DFT results

Cd4Mn2Sb2Te3 in P3m1 | r2SCAN+rVV10 | mean atomic volume: 31.2 Å³/atom
Pt4RbP in P4/n, non-spin-polarized | r²SCAN | mean atomic volume: 27.0 Å³/atom
Au4I3Cl in Cmm2 | rev-vdW-DF2 | mean atomic volume: 30.8 Å³/atom
MgEuPBr in P6_3mc | r2SCAN+rVV10 (remark: the magnetic order is undecided) | maximum local magnetic moment: 6.83 μ_B | magnetisation μ0M: 0.75 T | energy gain of the FM state over the most stable alternative spin configuration: 0.0 meV per magnetic atom
MgBe2S4 in Pc | a learned potential, on a structure that the potential relaxed and DFT didn't | volume after relaxation with a machine-learning interatomic potential instead of DFT: 16.38 Å³/atom | formation energy from a machine-learning potential on its own relaxed structure without DFT relaxation: -1.204 eV/atom | machine-learned force field energy above the hull of competing phases (MLFF-optimised geometry, not optimised by DFT): 57 meV/atom
SnCa2O4 in Pbam | HSE06 | theoretical electronic band gap: 4.50 eV [experimental value: band gap = 5.05 eV]
HfCuRbTe3 in Cmcm | r2SCAN+rVV10 | magnetic moment: 0.00 Bohr magnetons per atom
Mn4Ni3YO12 in Im-3 | r²SCAN | maximum local magnetic moment: 2.71 μ_B | magnetisation μ0M: 0.43 T | magnitude of the spin polarization at the Fermi level: 100 % | energy gain of the FM state over the most stable alternative spin configuration: -54 meV per magnetic atom
Co2Cs2O5 in P-3c1 | r²SCAN | mean atomic volume: 23.6 Å³/atom
NiGd in Cmcm | r²SCAN | mean atomic volume: 20.4 Å³/atom [experimental value: volume = 20.66 Å³/atom (diffraction)]
AgMnF3 in I4/mcm, start: HSE06 | spin-polarised G0W0 from HSE06 (with PBE+U's spin-orbit coupling added) | SOC-corrected G₀W₀ bandgap (HSE06 starting point): 4.38 eV | conduction band edge spin splitting (HSE06+G0W0 with SOC): 0.00 eV
LuMgGa in P-62m | r²SCAN | magnetic moment: 0.00 Bohr magnetons per atom
NiMo4H5 in I4/m | r²SCAN | modulus of rigidity: 96 GPa | elastic modulus (E): 256 GPa
BeGeN2 in Pna2_1 | PBE | theoretical electronic band gap: 3.35 eV [experimental value: BeGeN2 (Pmc21): band gap = 4.9 eV (powder, diffuse reflectance)]
BaBeTiO4 in Cm | r²SCAN | bulk elastic modulus: 72 GPa
WCrSr2O6 double perovskite in I4/m | r2SCAN+U | maximum local magnetic moment: 2.99 μ_B | magnetisation μ0M: 0.00 T | energy gain of the FM state over the most stable alternative spin configuration: -15.9 meV per magnetic atom
FrCaBr3 in Pm-3m | HSEsol | mean atomic volume: 36.4 Å³/atom
spinel Fe2MnO4 in Fd-3m, element: Fe | PBEsol+U+V (U and V by linear response) | maximum local magnetic moment (PBEsol+U+V): 3.98 μ_B
Rb2AlS2I in C2/m | HSEsol | formation energy from the elements: -1.47 eV/atom
Ta2Hf2Mg3S8 in Cm | r²SCAN | magnetic moment: 0.00 Bohr magnetons per atom
ScCsF4 in P4/mbm | r2SCAN+rVV10 | formation energy from the elements: -3.94 eV/atom
cubic double perovskite CrAgCs2Br6 | r2SCAN+rVV10 | formation energy from the elements: -1.39 eV/atom
V2TaN3 in P-6m2 | r²SCAN | mean atomic volume: 9.3 Å³/atom
Ni3O3F in R-3m | r2SCAN+U | maximum local magnetic moment: 1.64 μ_B | magnetisation μ0M: 0.16 T | magnitude of the spin polarization at the Fermi level: 100 % | energy gain of the FM state over the most stable alternative spin configuration: -30 meV per magnetic atom